DFT results

compound & symmetry & theory & result & observed \\
\hline
cesium tungsten fluoride (Cs3WF8) & I-42m & r2SCAN+U & W magnetic moment 0.51 μ_B & - \\
K2CrSnBr6 & P21/c & r2SCAN+U+rVV10 & Cr magnetic moment 3.57 μ_B & - \\
calcium cerium platinum arsenide (CaCePt2As2) & P-3m1 & r2SCAN & Ce magnetic moment 0.86 μ_B & - \\
KPu(PO4)2 & C2/m & r2SCAN & Pu magnetic moment 2.81 μ_B & - \\
sodium cerium beryllium hydride (NaCeBe2H8) & R-3 & r2SCAN & Ce magnetic moment 0.92 μ_B & - \\
strontium indium tungsten oxide (Sr2InWO6) & P2_1/c & r2SCAN+U & W magnetic moment 0.44 μ_B & - \\
copper manganese bromide (CuMnBr5) & C2/c & r2SCAN+U+rVV10 & Cu magnetic moment -0.49 μ_B; Mn magnetic moment 4.09 μ_B & - \\
FeRh2Pt intermetallic & P4/mmm & r2SCAN & Fe magnetic moment 3.44 μ_B; Rh magnetic moment 0.41 μ_B; Pt magnetic moment 0.19 μ_B & - \\
rubidium barium uranium oxide (Rb3Ba2UO6) & C2/m & r2SCAN+U & U magnetic moment 0.91 μ_B & - \\
BaCa3Ir intermetallic & P6_3/mmc & r2SCAN & Ba magnetic moment 0.14 μ_B; Ir magnetic moment 0.06 μ_B & - \\
C9H16CuN2O7 & P-1 & r2SCAN+rVV10 & Cu magnetic moment 0.67 μ_B & - \\
lithium chromium neptunium selenide (Li3CrNp2Se6) & C2/m & r2SCAN & Cr magnetic moment 3.14 μ_B; Np magnetic moment 3.69 μ_B & - \\
Co3GeSe5 & P2/m & r2SCAN & Ge magnetic moment -0.03 μ_B & - \\
francium calcium zinc fluoride (Fr2CaZn3F12) & R-3m & r2SCAN & Zn magnetic moment 0.23 μ_B & - \\
Y12Ru6Sn intermetallic & Im-3 & r2SCAN & Y magnetic moment 0.03 μ_B; Ru magnetic moment 0.05 μ_B; Sn magnetic moment -0.03 μ_B & - \\
CaLaAu & P-62m & r2SCAN & La magnetic moment 0.05 μ_B & - \\
chromium cobalt arsenide (CrCoAs) & P-62m & r2SCAN & Cr magnetic moment 3.13 μ_B; Co magnetic moment 1.07 μ_B & - \\
actinium manganese scandium oxide (Ac2MnScO6) & P4/mmm & r2SCAN+U & Mn magnetic moment 3.40 μ_B & - \\
NaEu(SO4)2 & P2_1/m & r2SCAN & Eu magnetic moment 6.00 μ_B & - \\
La3YMg intermetallic & C2/m & r2SCAN & Y magnetic moment 0.23 μ_B & - \\
CoPt3 intermetallic & R-3m & r2SCAN & Co magnetic moment 2.22 μ_B & CoPt3 (Pm-3m): ordered moment = 1.64 μB (for Co, polarized neutron diffraction) \\
calcium scandium antimonide (CaScSb) & I4/mmm & r2SCAN+rVV10 & Sc magnetic moment 0.50 μ_B & - \\
TiVPtZn intermetallic & F-43m & r2SCAN & Ti magnetic moment 0.27 μ_B; V magnetic moment 2.28 μ_B; Pt magnetic moment 0.05 μ_B & - \\
strontium scandium osmium oxide (SrScOsO6) & P312 & r2SCAN & Os magnetic moment 0.43 μ_B & - \\